formula, space group, case, method, remark, result, experimental value
Sn2GeS3, P-3m1, -, PET-OMAD-S (machine-learned potential), -, softest optical mode frequency at q = 0 (negative if unstable) -45.68 cm⁻¹, -
PtRuNi2Si4, "Pm, #6", under biaxial strain of +1.6% in the (001) plane, r2SCAN, -, computed bandgap energy 0.0 eV, -
ordered Zr0.5Ti0.5SeTe, -, "sheet, in-plane εxx = εyy = +0.75%", PBE, -, E(ε) − E(0) 1.004 meV per atom; average in-plane stress (tensile positive) 0.527 N/m, -
NaFeSn2F11, "C2/m, #12", -, PBE+U, -, maximum site-projected spin moment 3.800 Bohr magnetons, -
ordered Sc0.75Al0.25N, "P4/mmm, #123", -, PBE, -, softest optical mode frequency at q = 0 (negative if unstable) 85.13 cm⁻¹, -
Co2TiAg, "Pmm2, #25", -, EAM (force field), doubtful: it relaxed to a cell whose proportions differ from the given one's by over 8%, compression modulus 137 GPa, -
GeHfO4, "Cmmm, #65", under uniaxial strain of -2.4% in the [001] direction, PBE, -, computed bandgap energy 1.5 eV, -
Ge5Si9, R3m, -3% biaxial strain in the (10-10) plane, PBE, -, volume 21 Å³/atom, -
RuIr2NiSi8, "Cm, #8", -, PBE, -, enthalpy of formation -0.4 eV per atom, -
SmNi4C4, "P4_2/n, #86", -, PBE, -, lattice parameter along the a axis 7.066 angstrom; lattice parameter c 3.762 angstrom, -
hexagonal CdTe, -, -, LDA, -, computed direct band gap 0.356 eV, "CdTe (P63mc): band gap = 1.47 eV (film, UV-Vis absorption)"
Hf2TiSe4Te2, "P3m1, #156", -, LDA, doubtful, electronic density of states near the Fermi level (within about 0.2 eV) 0.226 states/eV per atom, -
Mo2SeTe3, P3m1, -, PBE, -, computed direct band gap 0.804 eV, -
PdNi3Ge2Si2, "Pm, #6", under uniaxial strain of +3% in the [001] direction, MACE-MPA-0 (machine-learned potential), -, "E(ε) − E(0) 4.243 meV per atom; uniaxial stress (+ tensile, − compressive) 3.427 GPa", -
ordered W0.5Mo0.5O3, "P2_1, #4", under uniaxial strain of -3% in the [010] direction, PBE0@PBE, -, computed direct band gap 3.685 eV, -
2H-Si0.5Ge0.5, -, -, GFN1-xTB (tight binding), -, energy difference ΔE with respect to the Cc phase 26.36 meV per atom, -
Ge2SbAsTe5, "P3m1, #156", under biaxial strain of -1.5% in the (0001) plane, HSE06@PBE, -, computed bandgap energy 0.3 eV, -
CoAgSi2As2, "R3m, #160", -, MACE-MPA-0 (machine-learned potential), without LO-TO splitting, ω_max(Γ) 277 cm⁻¹, -
hexagonal HgO, -, under biaxial strain of +1.5% in the (0001) plane, PBE+D3(BJ), -, E(ε) − E(0) 0.974 meV per atom; mean biaxial stress (tension positive) 0.753 GPa, -
YCoFeO4, "P-1, #2", -, r2SCAN, -, maximum site-projected spin moment 4.000 Bohr magnetons, -
orthorhombic CaHfO3, Pnma, -, PBE, -, computed direct band gap 4.782 eV, -
MgZnTe2, P3m1, -, PBE, -, softest optical mode frequency at q = 0 (negative if unstable) 34.84 cm⁻¹, -
51R-SiC, "R3m, #160", "+2% (0001) biaxial strain, out-of-plane dimension fixed", PBEsol, -, computed direct band gap 2.968 eV, "unstrained SiC (cubic, F-43m): smallest direct gap = 6.0 eV (300 K)"
Hf8N5, "P-4m2, #115", -, PBEsol, -, electronic density of states near the Fermi level (within about 0.4 eV) 0.431 states/eV per atom, -